Calculated properties

Calculations on AsBaPZn2 (space group Pnma) with r2SCAN yield a formation energy of -0.8 eV/atom.

With r2SCAN+U, we obtain for Fe2O5V (space group C2/c) a largest atomic moment of 3.96 μB, a magnetisation of 0.00 T and a lead of parallel spins over the best other order of -71.3 meV per magnetic atom.

With r2SCAN, we obtain for AuF6Y (space group P4212) a volume of 14 Å³/atom.

Calculations on Be4NiO5 (space group Pmn21) with r2SCAN yield a largest atomic moment of 1.58 μB, a magnetisation of 0.00 T and a lead of parallel spins over the best other order of -134 meV per magnetic atom.

With PBEsol, we obtain for RhRu3 (space group P63/mmc) a formation energy of 0.0 eV/atom.

With r2SCAN, we obtain for Al2MgO4 (space group P21/m) a volume of 12 Å³/atom. As measured, Al2MgO4 (Fd-3m) has a volume of 9.87 Å³/atom (diffraction).

Calculations on FNbO2 (space group R3) with r2SCAN yield a density of 3.25 g/cm³, an energy above competing phases of 150 meV/atom and a cohesive energy of 6.20 eV/atom. Experimentally, FNbO2 (Pm-3m) has a density of 4 g/cm³.

Calculations on BaPd6TiSe2S6 (space group R-3) (double counting: fixed, bands: pbesol, kelvin: 600) with PBEsol+DMFT at 600 K with a fixed double counting yield a magnetic ions' share of the states at the poorer edge of the gap by DMFT, taken as 0 if there is no gap or a wide band sets it of 0.00 %.

Calculations on InNO4Sr (space group P21/m) with r2SCAN yield a density of 4.76 g/cm³, an energy above competing phases of 147 meV/atom and a cohesive energy of 4.50 eV/atom.

Calculations on MgBe4C2HF (space group P63mc) with r2SCAN yield a magnetic moment of 0.0 μB/atom.

Calculations on CaMgMo2N4 (space group P-3m1) with AFQMC on cohesion (against r2SCAN) yield a correction by AFQMC to the cohesive energy of 0.19 eV per atom.

Calculations on Ba3Hf2O12Re2Sr (space group Pn-3m) with r2SCAN yield a gain of a non-collinear order over the lowest collinear one of 4.9 meV per magnetic atom, a gain of a non-collinear order with the crystal held of 4.9 meV per magnetic atom, a gain of a non-coplanar order over the lowest flat or collinear one of 4.9 meV per magnetic atom, a gain of the lowest order found, collinear or not, over the try's own of 11.1 meV per magnetic atom, an angle between the nearest spins that lie on no one line of 122 ° and a net moment per magnetic atom with spins free to turn of 0.00 μB.

With r2SCAN+U, we obtain for O5VZn3 (space group P-1) a magnetic moment of 0.0 μB/atom.

Calculations on Co4GeSc2Sn (space group P4/mmm) with PBEsol yield a bulk modulus of 166 GPa.

Calculations on CO28Si13 (space group I-4) with PBE0 yield a density of 2.29 g/cm³ and an energy above competing phases of 51 meV/atom.

Calculations on Cl2CsI (space group R-3m) with the RPA on the volume (on r2SCAN's orbitals) yield a volume by the RPA of 34.36 Å³ per atom. In the lab, it shows a volume of 35.27 Å³/atom (diffraction).

With r2SCAN, we obtain for CInTi (space group P21/m) a theoretical band gap of 0.0 eV.

With HSE06, we obtain for CaCu2LaO4 (space group Pmma) a theoretical least direct gap of 2.70 eV, a density of 5.20 g/cm³ and an energy above competing phases of 131 meV/atom.

With r2SCAN, we obtain for BNiTa (space group P-62m) a magnetic moment of 0.0 μB/atom.

Calculations on FeLiMnO3 (space group Cm) with r2SCAN+U yield a gain of the lowest order found, collinear or not, over the try's own of 10.5 meV per magnetic atom, a gain of a non-collinear order with the crystal held of 8.4 meV per magnetic atom, an angle between the nearest spins that lie on no one line of 103 °, a gain of a non-collinear order over the lowest collinear one of 10.5 meV per magnetic atom, a gain of a non-coplanar order over the lowest flat or collinear one of 0.0 meV per magnetic atom and a lead of the lowest order, collinear or not, over parallel spins of 257 meV per magnetic atom.

With r2SCAN, we obtain for AlB2-type B2Sc a density of 3.67 g/cm³, a cohesive energy of 6.37 eV/atom and a states at Fermi level of 0.283 per eV per atom. When it is measured, the density is 3.65 g/cm³.

Calculations on the (100) surface of C4TaTi3 (space group Pm-3m) with r2SCAN yield a surface energy of 1.8 J/m2.

Calculations on NiPSc (space group P-6m2) with r2SCAN yield a magnetic moment of 0.0 μB/atom.

Calculations on N5Ti3Y (space group P-1) with r2SCAN yield a density of 4.62 g/cm³, an energy above competing phases of 160 meV/atom and a cohesive energy of 6.31 eV/atom.

With r2SCAN, we obtain for HfZr4C4 (space group P2/c) a volume of 14 Å³/atom.

With r2SCAN+rVV10, we obtain for Bi2CrS4 (space group P21/m) (remark: the magnetic order is undecided) a largest atomic moment of 2.78 μB, a magnetisation of 0.22 T, a size of the spin polarisation at Fermi level of 5 % and a lead of parallel spins over the best other order of 0.0 meV per magnetic atom.

With GW (G₀W₀@r2SCAN), we obtain for Cl2HgYb (space group P-3m1) (start: r²SCAN) a theoretical band gap of 1.3 eV.

With r2SCAN+U, we obtain for NiO5RhSc (space group P21/c) a magnetic moment of 0.0 μB/atom.

With r2SCAN, we obtain for CrHf3V8 (space group P3m1) a magnetic moment of 0.4 μB/atom.

With r2SCAN+rVV10 fit to orders, Monte Carlo, we obtain for ISV (space group P21/m) (remark: from a model that lacks a coupling along its rows) an ordering temperature by the fit to orders of 297 K.

Calculations on As6Ca4O19 (space group I23) with HSEsol yield a theoretical least direct gap of 4.58 eV, a density of 4.76 g/cm³ and an energy above competing phases of 84 meV/atom.

With r2SCAN+rVV10, we obtain for the (001) surface of In3Li3Sn5 (space group P-42m) a surface energy of 0.7 J/m2.